formula, space group, method, cell volume per atom [Å³ per atom], expt.
Fe₆PSi₂, "P6̄2m, no. 189", PBE, 11.4, -
calcium osmium oxide (CaOs₂O₆), "R32, no. 155", r2SCAN, 12.0, -
Au₂Cs₃N₁₂Rb₃, "C2/m, no. 12", r²SCAN+rVV10, 22.0, -
potassium niobium sulfide (KNbS₃), "Cmcm, no. 63", HSEsol, 26.6, -
sodium nickel fluoride (NaNiF₄), "P312, no. 149", r²SCAN+U, 12.5, -
B₂O₇Si₂, "C2, no. 5", PBE, 12.1, -
SrBiO2I, C2/m, r²SCAN+rVV10, 22.8, SrBiO2I (Cmcm): volume = 22.80 Å³/atom (diffraction)
rubidium gold iodide (RbAuI₂), "C2/m, no. 12", r²SCAN+rVV10, 39.5, -
thallium tantalum sulfide (TlTaS₃), "Pnma, no. 62", PBE, 24.5, volume = 22.97 Å³/atom (diffraction)
lithium nickel silicide (Li₂Ni₇Si₃), "I4/mmm, no. 139", LDA, 10.0, -
rubidium manganese fluoride (Rb₂Mn₃F₁₂), "R3̄m, no. 166", r²SCAN+U, 15.0, -
zinc iron oxide (Zn₂FeO₃), "Cmc2₁, no. 36", r²SCAN+U, 12.1, -
cesium potassium scandium chloride (Cs₂KScCl₆), "R3, no. 146", r²SCAN+rVV10, 34.1, -
ThCo2Si2, I4/mmm, PBE, 15.7, -
ILaS, "P2₁/c, no. 14", r²SCAN+rVV10, 31.8, -
Cl₄Si, "P2₁/c, no. 14", r²SCAN+D4, 28.3, -
Mg(OH)2·H2O, C2, rev-vdW-DF2, 8.2, -
zinc iron rhodium oxide (ZnFeRhO₄), "Imma, no. 74", r²SCAN+U, 10.9, -
AuITe, "P2₁/c, no. 14", r²SCAN+D4, 33.5, volume = 32.36 Å³/atom (diffraction)
cubic perovskite Cl₃MnTl, "Pm3̄m, no. 221", r²SCAN+U, 25.4, -
Cs4CuCl5, P-4m2, r²SCAN+rVV10, 30.8, -
K2NiF4-type La₂NiO₄, -, r²SCAN+U, 13.5, volume = 13.61 Å³/atom (diffraction)
Bi₂EuIO₄, "P4/mmm, no. 123", PBE, 19.4, volume = 18.52 Å³/atom (diffraction)
BMo₃P₂Ta₃, "P6̄2m, no. 189", r2SCAN, 14.0, -
barium manganese niobium oxide (Ba₂MnNbO₆), "I4/mmm, no. 139", r²SCAN+U, 13.5, -
cesium iron oxide (CsFeO₂), "Ima2, no. 46", r²SCANh, 18.4, -
stannite Cu2CdSiTe4, I-42m, r2SCAN, 28.0, -
Ca₄S₃Se, "P2/c, no. 13", r²SCAN+rVV10, 23.6, -
Pd2Sn, Pnma, r2SCAN, 16.8, -
CuF₄Fe₂O₂, "P4₂/mnm, no. 136", r²SCAN+rVV10, 10.8, -
ClInTe, "P2₁/c, no. 14", r²SCAN+rVV10, 31.5, -
titanium niobium oxide (Ti₄NbO₅), "C2/m, no. 12", r2SCAN, 10.9, -